Simulation summary

crystal	symmetry	system	functional	remark	result	experiment
AlN7Sc6	Immm	-	SevenNet-0+D3(BJ) (machine-learned potential)	-	lowest optical-branch frequency at the BZ center (negative for an imaginary mode) -64.69 cm^-1	-
ordered In0.75Ga0.25P	P-43m	-1.2% uniaxial strain along [110]	PBEsol	-	strain energy per atom 1.098 meV per atom; applied uniaxial stress (σ > 0 for tension) -1.194 GPa	-
MgP2Te6Ti	C2	-	r2SCAN+D3(BJ)	not the ground state	computed energy gap 0.0 eV	-
SnPbO3	Amm2	-3.6% biaxial strain in the (001) plane	LDA	-	V/N 13 A^3/atom	unstrained SnPbO3 (Fd-3m): volume = 15.39 Å³/atom (diffraction)
HfO4Sn	Cmmm	+3% uniaxial strain along [100], other dimensions held	rev-vdW-DF2	-	strain energy per atom 11.87 meV per atom; applied uniaxial stress (σ > 0 for tension) 9.649 GPa	-
Hf2MoN5Ti2	Imm2	-	r2SCAN	-	density of states N(E) averaged over approximately E_F ± 0.2 eV 0.459 states/eV per atom	-
Cu4NaSb2	R-3m	-	r2SCAN	-	enthalpy of formation -0.1 eV/atom	-
Al2O6ScY	P4/mmm	-	PBEsol	-	elastic stiffness constant C13 118.0 GPa; elastic stiffness constant C33 410.1 GPa; elastic stiffness constant C44 129.0 GPa	-
ordered Ba0.5Sr0.5TiO3	Pm	+3% uniaxial strain along [100], other dimensions held	PBE	-	CBM effective mass 0.85 mₑ	-
GaO6Sr2V	Fm-3m	-	CHGNet 0.3.0 (machine-learned potential)	-	V/N 12 A^3/atom	-
Fe2Co2PtNi	P4mm	+2.4% biaxial strain in the (001) plane	PBE	-	V/N 12 A^3/atom	-
ordered SnS0.25Se1.75	Pm	-	PBE+D3(BJ)	-	hole effective mass (harmonic mean over directions) 0.599 mₑ	-